1. Rb3SeO4F (I4/mcm, No. 140), lattice fixed to that of K3SeO4F: HSE06 calculated smallest direct gap 6.578 eV
2. PbSnO3 (I4/mcm, No. 140), biaxially strained by +0.75% in the (001) plane: LDA calculated smallest direct gap 1.904 eV; vs observed: unstrained PbSnO3 (Fd-3m): band gap 2.8 eV (powder, UV-vis diffuse reflectance)